formula & space group & system & functional & result & experiment \\
\hline
GaAsO4 & I41md & temperature: 300, bands: hse06, carriers: electrons, doping: 19 & perturbation theory (r2SCAN) & ε_inf specified in the AMSET settings 4.4 & - \\
LiPd2Be13B2 & P-6m2, hexagonal & (11-23) slab & DFT (r2SCAN) & surface formation energy 1.72 J/m2 & - \\
NbSe2I2 & C2/m & temperature: 600, bands: hse06, carriers: electrons, doping: 19 & strained cells' stresses (r2SCAN+rVV10) & input longitudinal modulus for the AMSET calculation 39 GPa & - \\
TiWSi4 & F222, orthorhombic & spin-orbit: if heavy & Ziman's formula (on r2SCAN's electron-phonon coupling, with PBEsol's spin-orbit correction) & phonon-limited TCR at 300 K (r2SCAN, including any SOC correction) 0.406 % per K & - \\
ScZr2TaO8 & P-1 & (2-11) surface & DFT (r2SCAN) & surface formation energy 1.20 J/m2 & - \\
KHoS2 & R-3m, rhombohedral & - & r2SCAN+rVV10 & volume 25.1 Å3/atom & volume 25.39 Å³/atom (303 K, diffraction) \\
Y3N2Cl & P63/mmc, hexagonal & - & DFT (r2SCAN) & B0 104 GPa & - \\
Ba2Ni2Cu & R-3m & spin-orbit: if heavy & isotropic Eliashberg theory in r2SCAN & isotropic Eliashberg Tc (r2SCAN, SOC-corrected where applicable) 0.0 K & - \\
YAlSi2O4N2 & C2/c & - & hybrid DFT (HSE06) & calculated Eg^dir 5.74 eV; calculated E_gap with SO coupling 5.59 eV & - \\
CsIO3 & R3m, rhombohedral & temperature: 300 & DFT (r2SCAN) & κL along c at 300 K (r2SCAN-BTE) 1.02 W/mK & - \\
hexagonal Gd2O3 & P-3m1 & - & HSE06, on the structure from r2SCAN, of the electrons alone, at long wavelengths & optical anisotropy Δn 0.041; refractive index n 2.034 & Gd2O3 (Ia-3): refractive index 1.96 (single crystal, median index) \\
Rb2CuZnSiAs3 & Pm, monoclinic & - & r2SCAN with independent particles and HSE06's gap & polarization anisotropy of the absorption onset 0.98 eV; electronic contribution to the relative permittivity at the independent-particle level 7.90; theoretical maximum solar cell efficiency for a film 500 nm thick 19.9 %; absorption coefficient at 589 nm 22.03 per μm & - \\
Y4O4S3 & Amm2 & temperature: 300, mass of: Y, mass: 175.0 & Boltzmann equation in PET-MAD, on a structure that the potential relaxed and DFT didn't, with Y's mass set to 175 & MLIP-BTE ⟨κl⟩ at 300 K with one element assigned a different mass 6.12 W/mK; isotopically pure κ_lat at 300 K (orientational average, phonon BTE, machine-learned force field, mass substitution on one element) 6.14 W/mK; mean relative phonon linewidth at 300 K (BTE, machine-learning potential, one element's mass changed) 1.61 %; relative coherence contribution to the lattice thermal conductivity at 300 K (BTE, machine-learned potential, mass of one element modified) 4.18 %; four-phonon scattering fraction for heat-carrying phonons at 300 K (BTE, MLIP, one element's mass changed) 5.9 %; phonon mean free path at 50% cumulative lattice thermal conductivity at 300 K (BTE, machine-learning potential, one element's mass changed) 19.2 nm & - \\
VW3 & Pm-3n, cubic & spin-orbit: if heavy & Eliashberg theory (on r2SCAN's linear response, with PBEsol's spin-orbit correction) & ξ0 (clean limit, r2SCAN + any SOC correction) 133 nm; r2SCAN pairing gap variation over the Fermi surface, with spin-orbit correction if any 45 %; λ⟨ω²⟩ (r2SCAN, with any SOC correction) 239 meV² & - \\
Cs2NaIrF6 & Fm-3m, cubic & (110) slab & DFT (r2SCAN) & surface formation energy 0.45 J/m2 & - \\
BaAg & P63/mmc, hexagonal & - & r2SCAN+rVV10 & volume 40.9 Å3/atom & BaAg (Pnma): volume 35.86 Å³/atom (diffraction) \\